Computed values

lanthanum cobalt phosphide (LaCoP) (I41md, no. 109), -0.8% biaxial strain in the (001) plane by PET-OMat-S (machine-learned potential) (remark: without LO-TO splitting) → highest zone-center phonon frequency 314 cm-1
KLaS2 (R-3m), +3% uniaxial strain along [1-100] by r2SCAN (remark: without LO-TO splitting) → highest zone-center phonon frequency 239 cm-1
niobium tin platinum selenide (NbSn2PtSe8) (P2/m, no. 10), on the lattice of NbSn2PtS8 by rVV10 (remark: without LO-TO splitting) → highest zone-center phonon frequency 231 cm-1
tin silicide (Sn3Si11) (R3m, no. 160) by r2SCAN (remark: without LO-TO splitting) → highest zone-center phonon frequency 490 cm-1
intermetallic RuPt (Pm-3m, no. 221) by HSE06 (remark: without LO-TO splitting) → highest zone-center phonon frequency 166 cm-1
γ-titanium aluminide by GAM (remark: without LO-TO splitting) → highest zone-center phonon frequency 349 cm-1
Ta2V3Re (R-3m) by PET-OMat-S (machine-learned potential) (remark: without LO-TO splitting) → highest zone-center phonon frequency 408 cm-1
intermetallic Ti2RuAl3 (P3m1, no. 156) by HSE06 (remark: without LO-TO splitting) → highest zone-center phonon frequency 357 cm-1
Pb2GeSe2Te (P3m1, no. 156), on the lattice of Pb2SnSe2Te by r2SCAN (remark: without LO-TO splitting) → highest zone-center phonon frequency 156 cm-1
barium scandium oxide (Ba2ScO3) (Immm, no. 71), +1.5% uniaxial strain along [001], other dimensions held by MACE-MPA-0 (machine-learned potential) (remark: without LO-TO splitting) → highest zone-center phonon frequency 369 cm-1
V4AlC2P (P-6m2) by PBEsol (remark: without LO-TO splitting) → highest zone-center phonon frequency 689 cm-1
Sc2S3 (C2/m), -0.75% uniaxial strain along [010] by PBEsol (remark: without LO-TO splitting) → highest zone-center phonon frequency 372 cm-1
BaPbGe2O6 (Fm-3m, no. 225) by LDA (remark: without LO-TO splitting) → highest zone-center phonon frequency 742 cm-1
scheelite-type lutetium orthovanadate (I41/a, no. 88) by PET-OMAD-S (machine-learned potential) (remark: without LO-TO splitting) → highest zone-center phonon frequency 779 cm-1; vs measured: highest zone-centre phonon 830 cm⁻¹ (Raman)
Cd3Zn3SeTe5 (P3m1, no. 156), +3% uniaxial strain along [0001] by r2SCAN (remark: without LO-TO splitting) → highest zone-center phonon frequency 209 cm-1
intermetallic Ta6NiPt3 (Amm2, no. 38), -0.75% biaxial strain in the (100) plane by PET-OMat-S (machine-learned potential) (remark: without LO-TO splitting) → highest zone-center phonon frequency 181 cm-1
iron chromium sulfide (C2/m, no. 12) by PBEsol (remark: without LO-TO splitting) → highest zone-center phonon frequency 450 cm-1; vs measured: FeCr2S4 (cubic spinel, Fd-3m): highest zone-centre phonon 380 cm⁻¹ (single crystal, FIR reflectivity)
CdAl4P4S (R3m, no. 160) by MACE-MPA-0 (machine-learned potential) (remark: without LO-TO splitting) → highest zone-center phonon frequency 432 cm-1
tin silicide (SnSi3) (Cm, no. 8), -1.5% biaxial strain in the (001) plane by GFN1-xTB (tight binding) (remark: without LO-TO splitting) → highest zone-center phonon frequency 490 cm-1
Ag2AlBSe4 (I-4, no. 82) by PBEsol (remark: without LO-TO splitting) → highest zone-center phonon frequency 544 cm-1
barium cobalt gold nitride (Ba2CoAuN) (P4/mmm, no. 123) by r2SCAN (remark: without LO-TO splitting) → highest zone-center phonon frequency 765 cm-1
rubidium sodium indium iodide (Rb2NaInI4) (P2/m, no. 10), +0.75% biaxial strain in the (100) plane by PBEsol (remark: without LO-TO splitting) → highest zone-center phonon frequency 114 cm-1
gallium aluminum arsenide (GaAlAs2) (Pmm2, no. 25) by PBEsol (remark: without LO-TO splitting) → highest zone-center phonon frequency 368 cm-1
lithium zirconate (Cmmm, no. 65) by PBEsol (remark: without LO-TO splitting) → highest zone-center phonon frequency 630 cm-1
intermetallic Ti2Pt3 (C2/m, no. 12) by HSE06 (remark: without LO-TO splitting) → highest zone-center phonon frequency 295 cm-1
Sn2Si2Ge (R3m), -1.6% uniaxial strain along [0001] by r2SCAN (remark: without LO-TO splitting) → highest zone-center phonon frequency 416 cm-1
aluminum antimonide (Al7Sb) (P-6m2, no. 187) by MACE-MPA-0 (machine-learned potential) (remark: without LO-TO splitting) → highest zone-center phonon frequency 234 cm-1
Nb3Rh (Pm-3n), -1% uniaxial strain along [110] by PBEsol (remark: without LO-TO splitting) → highest zone-center phonon frequency 282 cm-1
intermetallic Ta4NiCo (I422, no. 97), +1% uniaxial strain along [001] by r2SCAN (remark: without LO-TO splitting) → highest zone-center phonon frequency 325 cm-1
K2NiF4-type barium orthostannate, +3% shear strain between [001] and [100] by rigid-ion Morse (force field) (remark: without LO-TO splitting) → highest zone-center phonon frequency 681 cm-1
intermetallic MoRh2Al3 (P4/mmm, no. 123) by PET-MAD-S 1.6 (machine-learned potential) (remark: without LO-TO splitting) → highest zone-center phonon frequency 392 cm-1
SnGeTiO6 (P312, no. 149) by PBEsol (remark: without LO-TO splitting) → highest zone-center phonon frequency 713 cm-1